* Sn<sub>3</sub>Ge<sub>2</sub>Si<sub>3</sub> (P3m1), pressure: 1 GPa: OFR2 V/N 25 Å3/atom
* Hg<sub>2</sub>SSe (I-42d): DFT (PBEsol) (remark: doubtful: two programs disagree under PBEsol) V/N 27 Å3/atom
* Ta6O (C2/m), -2.4% biaxial strain in the (001) plane: HSE12s+SOC V/N 16 Å3/atom
* In<sub>3</sub>GaSb<sub>4</sub> (Pm): DFT (r2SCAN) V/N 34 Å3/atom
* Be<sub>4</sub>Te<sub>3</sub>O (P-43m): DFT (PBEsol) V/N 17 Å3/atom
* PtGeSi (Imm2): OFR2 V/N 16 Å3/atom
* InAl<sub>3</sub>N<sub>3</sub>P (P3m1): vdW-DF3-opt1 V/N 14 Å3/atom
* AuSnAs (C2): DFT (r2SCAN) V/N 25 Å3/atom
* TiTa<sub>2</sub>Nb<sub>5</sub> (I4/mmm): DFT (PBEsol) V/N 17 Å3/atom
* W<sub>3</sub>MoS<sub>2</sub>Se<sub>6</sub> (P3m1), +1.5% equibiaxial strain in (0001): r2SCAN+D3(BJ) V/N 20 Å3/atom
* beta-BeO, uniaxially strained by -1% along [110]: Tersoff (force field) V/N 8 Å3/atom [lab value: unstrained BeO (P42/mnm): volume = 6.97 Å³/atom (diffraction)]
* RbCsGaF<sub>5</sub> (Pmmm): DFT (r2SCAN) V/N 20 Å3/atom
* NbSiAs (P4/nmm): r2SCAN+SOC V/N 16 Å3/atom [lab value: volume = 16.04 Å³/atom (diffraction)]
* Ti<sub>2</sub>V<sub>3</sub>C<sub>4</sub> (C2/m), pressure: 8 GPa: HISS V/N 10 Å3/atom
* Zn<sub>6</sub>S<sub>3</sub>Te<sub>2</sub>Se (C2): PET-OMat-S (machine-learned potential) V/N 24 Å3/atom
* Al<sub>3</sub>GaO<sub>6</sub> (Pc), uniaxially strained by -1% along [010]: PET-OMat-S (machine-learned potential) V/N 9 Å3/atom